Simulation summary

Hf2GeSiO8 [Cmmm] by DFT (PBE) -> mean electron mass 0.39 electron masses
orthorhombic In3 N4 Y1 [Cmmm], -0.75% biaxial strain in the (100) plane by DFT (PBE) -> computed band gap 0.00 eV
hexagonal Fe7 Ni1 [P-6m2] by DFT (PBEsol) -> density 9.379 g/cm³, mean distance to the nearest neighbour 2.380 Å, lattice constant a 2.432 Å, lattice constant c 15.54 Å, mean distance from the Ni site to its 12 nearest neighbours 2.445 Å
tetragonal Al1 Ga1 Ge2 Mn2 [P4mm] by MACE-MPA-0 (machine-learned potential) -> lowest optical phonon at the zone centre (negative if imaginary) 106.7 cm⁻¹
orthorhombic Hf2 N4 Nb1 Zr1 [Cmmm], -2.4% uniaxial strain along [010] by DFT (PBEsol) -> lattice constant a 6.360 Å, lattice constant b 8.751 Å, lattice constant c 3.177 Å, density 11.21 g/cm³, mean distance to the nearest neighbour 2.186 Å, shortest distance from Hf to its first shell of neighbours 2.188 Å
monoclinic In3 N8 Sc4 Y1 [Pm] by HSE06 hybrid DFT -> computed band gap 2.04 eV
TaN [P63/mmc] by AM05 -> volume 10.6 Å³ per atom [experiment: TaN (P6/mmm): volume = 11.31 Å³/atom (diffraction)]
B2NP [P3m1], at 2 GPa by PBE+D3(BJ) -> volume 9.5 Å³ per atom
2H-CuAlO2 [P63/mmc] by GW (G₀W₀@PBE) -> computed smallest direct gap 3.015 eV
BiSbSe2Te, sheet, +3% biaxial strain in its plane by DFT (PBE) -> lowest optical phonon at the zone centre (negative if imaginary) 39.13 cm⁻¹
trigonal Hf2 Mo3 N6 W1 [P3m1], -2.25% biaxial strain in the (0001) plane by optB88-vdW -> computed band gap 0.00 eV
trigonal La2O3 (lanthanum oxide) [P-3m1], +1.2% biaxial strain in the (10-10) plane by HSE06@PBE -> computed smallest direct gap 5.814 eV [experiment: La2O3 (C-form, Ia-3): optical gap = 5.6 eV (film, onset of strong absorption, UV absorption edge)]
trigonal S3 Se1 Sn2 Zn2 [P3m1] by SevenNet-l3i5 (machine-learned potential) -> volume 27.2 Å³ per atom
MgZrH6 [R-3m] by DFT (PBEsol) (remark: doubtful) -> density of states within about 0.2 eV of the Fermi level 0.043 states/eV per atom
marcasite-type RuSb2 [Pnnm] by rev-vdW-DF2 (remark: doubtful: the gap is so narrow that the bands may be crossed or inverted) -> computed band gap 0.04 eV [experiment: band gap = 0.3 eV (powder, 300 K, thermal activation of conductivity)]
hexagonal Fe3 Ni3 Sn2 [P-6m2] by DFT (PBE) -> density of states within about 0.2 eV of the Fermi level 0.844 states/eV per atom, spin polarisation near the Fermi level -42.18 %, largest spin moment on one atom 2.291 μB